{"compound": "tetragonal Ta4N3", "space_group": "I4/mmm", "system": "+2.4% uniaxial strain along [001]", "method": "LDA", "volume [Å³ per atom]": 12}
{"compound": "monoclinic GaTe", "space_group": "C2/m", "system": "+1.5% uniaxial strain along [010]", "experimental value": "unstrained GaTe (monoclinic layered, C2/m): band gap = 1.66 eV (photoluminescence)", "method": "HSEsol", "computed smallest direct gap [eV]": 1.487}
{"compound": "orthorhombic InGaAl2P4", "space_group": "Amm2", "system": "-0.5% biaxial strain in the (001) plane", "method": "HSEsol", "computed smallest direct gap [eV]": 2.104}
{"compound": "SrAc2S2H4", "space_group": "I4/mmm", "method": "PBEsol+D3(BJ)+SOC", "hole mass (harmonic mean over directions) [m_e]": 0.364, "shear modulus (Hill average) [GPa]": 44.87, "Young's modulus (Hill average) [GPa]": 110.9, "elastic constant C11 [GPa]": 152.9, "elastic constant C12 [GPa]": 58.25}